Formula	Space group	System	Method	Remark	Calculated band gap Eg [eV]	lab value
Zn6RhY2	#164	-	HSE06	-	0.00	-
BiMnS2Br	#12	-	HISS	not the ground state	2.66	-
Sc6PAs5(010) surface	#12	11.4 Å film	SG4	-	0.00	-
RbH2OF(010) surface	#62	8.3 Å film	HISS	-	7.85	-
Zr2S3	#148	-	LDA	-	0.00	-
Bi2Ba4O	#107	-	HISS	-	1.29	-
AgCa5(110) surface	#123	10.7 Å film	r²SCAN	-	0.00	-
CdSbO2F	#11	sheet, 2 layers	HSE06+D3	-	3.10	-
Ga2Co3Fe(101) surface	#123	5.4 Å film	HSE06	-	0.00	-
AuRb2Cl(10-10) surface	#166	5.4 Å film	HSE06	-	3.04	-
CuHfGe2	#129	-	HSE06	-	0.00	band gap = 0 eV (a metal, no gap)
CuPdHf(110) surface	#123	4.7 Å film	r²SCAN	-	0.00	-
K2O	#136	-	HSE06	-	1.83	-
FePt2Ni	C2/m	-	PBEsol	-	0.00	-
BaSiSe3	#12	-	HSE06	-	3.11	-
RhIr3	-	(111) film, about 9 Å thick, with Zr for the outermost Rh	r²SCAN	-	0.00	-
Ga2NP(110) surface	#26	12.1 Å film	HSE06	-	1.98	-
GaCuSr2(11-20) surface	#160	6.5 Å film	HSE06	-	0.00	-
BaAgI3	C2/m	(001) surface, 20.3 Å film	PBEsol	-	2.64	-
TlSe-type InGaSe2	I4/mcm	(100) surface, 4.0 Å film	v2-sregTM	-	0.20	-
ordered CdS0.8Se0.2	#82	-	HSE06	-	1.97	-
AuNb5(100) surface	#65	4.6 Å film	vdW-DF3-opt1	-	0.00	-
In5Sn6	C2/m	(110) surface, 16.2 Å film	HISS	-	0.00	-
Rb2AgNbS4	-	(010) film, about 14 Å thick, with O for the outermost S	HSE06	-	3.10	-